Calculations on HfSSe in No. 156 with PBE+D3(BJ) yield a lattice constant a of 3.656 Å and a lattice constant c of 5.928 Å. With PBE, we obtain for a (10-11)-oriented surface of hcp Y (8.2 Å film) a density of states within about 0.2 eV of the Fermi level of 2.208 states/eV per atom. With PET-OMat-S+D3(BJ) (machine-learned potential), we obtain for a neutral vacancy on the Si sublattice (V(Si)) in ScInSi2O7 in No. 5 (33-atom cell, from the pure elements) a defect formation energy of 15.04 eV. Calculations on a sheet of BN in Fmm2 (2 layers) with LDA yield a calculated band gap of 3.99 eV. In experiments on BN (hexagonal, trilayer, P63/mmc), the band gap is 6.2 eV (few layers, doped, 3 layers, 4.7 K, scanning tunnelling spectroscopy). Calculations on a neutral vacancy on the Zr sublattice (V(Zr)) (next to 6 N) in HfZr2CN2 in No. 156 (24-atom cell) with r2SCAN yield a mean outward shift of the defect site's first shell of neighbours of 0.115 Å and a largest shift of a host atom of 0.117 Å. With PBE+D3(BJ), we obtain for Nb at the Ta position (Nb(Ta)) in TaWS4 in No. 187 (1 in 4) a lattice constant a of 3.227 Å, a lattice constant c of 12.02 Å, a mean distance from the doped site to its 6 nearest neighbours of 2.453 Å and a change in volume per atom of -0.108 %. Calculations on Sc at the Cr position (Sc(Cr)) in Sr2CrHfO6 in No. 225 (1 in 4) with r2SCAN yield a lattice constant a of 7.982 Å, a mean distance from the doped site to its 6 nearest neighbours of 2.024 Å and a change in volume per atom of 2.493 %. With revPBE+D3(BJ), we obtain for the (111) surface of antifluorite Li2S in Fm-3m (13.2 Å film) an electron affinity of 0.84 eV. With PET-MAD-S 1.6 (machine-learned potential), we obtain for Sc at the Zr position (Sc(Zr)) (next to 6 Ge and 4 Si) in ZrTiSi2Ge2 in No. 3 (1 in 4) a substitution energy of 0.46 eV. With RPBE, we obtain for the (110) surface of SiCO4 in C2221 (13.5 Å film) a calculated smallest direct gap of 3.126 eV. Calculations on O at the As position (O(As)) in 2H-InAs (under -2% of biaxial strain in the (0001) plane, 1 in 18) with PBEsol (remark: doubtful) yield a net spin moment of the cell of 0.497 μB and a largest spin moment on one atom of 0.030 μB. Calculations on a neutral P vacancy (site 2 of 5) in Ga6P5As in P3m1 (36-atom cell) with HSE06 (remark: doubtful) yield a calculated widest gap near the Fermi level of 0.479 eV and a net spin moment of the cell of 1 μB. With PBE, we obtain for Ga substituting for In (4-fold site) in In2CS in R3m (1 in 26) a substitution energy of -0.50 eV. Calculations on the (001) surface of δ′-Ti2N in I41/amd (6.6 Å film) with PBE (remark: doubtful: it includes the strain energy of another functional's geometry) yield a surface energy of 1.84 J/m². Calculations on a (100)-oriented surface of WCu in No. 129 (9.5 Å film) with PBEsol yield a density of states within about 0.2 eV of the Fermi level of 0.585 states/eV per atom. With PBE0@PBE, we obtain for a (001)-oriented surface of GeSiO4 in No. 4 (21.1 Å film) a calculated smallest direct gap of 5.614 eV. With PBEsol, we obtain for a sheet of Al3In2GaSe6 (remark: doubtful: it includes the strain energy of another functional's geometry) an energy of mixing from In5GaSe6 and Al5GaSe6 as such sheets of -15.82 meV/atom. With PBE, we obtain for a neutral vacancy on the Ir sublattice (V(Ir)) in Li2IrOsO6 in No. 148 (40-atom cell) a mean outward shift of the defect site's first shell of neighbours of 0.159 Å and a largest shift of a host atom of 1.255 Å. With LDA, we obtain for a (010)-oriented surface of TaNbAs2 in No. 44 (6.9 Å film) (remark: doubtful: it includes the strain energy of another functional's geometry) a surface energy of 2.59 J/m². With PW91, we obtain for the (001) surface of K3SbS4 in I-43m (7.7 Å film) an ionization potential of 5.57 eV. Calculations on Pb at the In position (Pb(In)) in Sc6In2CN in No. 225 (1 in 8) with LDA yield a density of states within about 0.4 eV of the Fermi level of 0.380 states/eV per atom. With PET-MAD-S 1.6 (machine-learned potential), we obtain for Cs2LiGaH4F2 in C2/m a volume of 16.7 Å³ per atom. With GFN1-xTB (tight binding), we obtain for zinc-blende InP a longitudinal speed of sound in a polycrystal of 4.734 km/s, a transverse speed of sound in a polycrystal of 2.359 km/s and an elastic Debye temperature of 263.7 K. Measurements on InP (F-43m) find a longitudinal speed of sound of 5.13 km/s (zincblende, 300 K), a transverse speed of sound of 3.103 km/s (zincblende, 300 K, one of two shear modes) and a Debye temperature of 424 K (zincblende, 200 K, calorimetric). Calculations on neutral H in an interstitial position (H(i)) in K2TaNbO6 in No. 123 (30-atom cell, from the pure elements) with SevenNet-l3i5 (machine-learned potential) yield a defect formation energy of 3.08 eV. Calculations on MgCd3O4 in No. 221 with PBE yield a density of 6.839 g/cm³, a mean distance to the nearest neighbour of 2.346 Å, a lattice constant a of 4.692 Å, a mean distance from Cd to its 6 nearest neighbours of 2.346 Å and a mean distance from Mg to its 6 nearest neighbours of 2.346 Å. With r2SCAN, we obtain for a neutral Br vacancy in CsVBr3 in P63/mmc (30-atom cell) (remark: not the ground state) a calculated widest gap near the Fermi level of 1.483 eV and a calculated gap between filled and empty levels of 1.483 eV. With HSE06@PBE, we obtain for O at the F position (O(F)) in wurtzite LiF (1 in 18) a calculated widest gap near the Fermi level of 4.248 eV, a calculated gap between filled and empty levels of 3.763 eV, a net spin moment of the cell of 1 μB and a largest spin moment on one atom of 0.496 μB. In experiments on undoped LiF (NaCl structure, Fm-3m), the band gap is 13.6 eV. Calculations on a two-dimensional structure of Sn3GeSe4 in No. 8 (2 layers) with rev-vdW-DF2 yield a mean distance to the nearest neighbour of 2.759 Å, a height between the outermost atoms of 14.94 Å and a mean spacing of the layers of 8.290 Å. Calculations on Al at the C position (Al(C)) in CsCNS in No. 62 (1 in 8) with PBE yield a net spin moment of the cell of 1 μB and a largest spin moment on one atom of 0.555 μB. With LDA, we obtain for TaS2 in R-3m a density of states within about 0.4 eV of the Fermi level of 0.443 states/eV per atom. With PBEsol, we obtain for In at the Si position (In(Si)) (site 3 of 8) in SnGeSi4 in No. 8 (1 in 24) (remark: doubtful) a density of states within about 0.4 eV of the Fermi level of 0.105 states/eV per atom. Calculations on Pb substituting for Cd in LiCdC12 in P6/mmm (1 in 4) with MACE-MPA-0 (machine-learned potential) yield a substitution energy of 2.58 eV.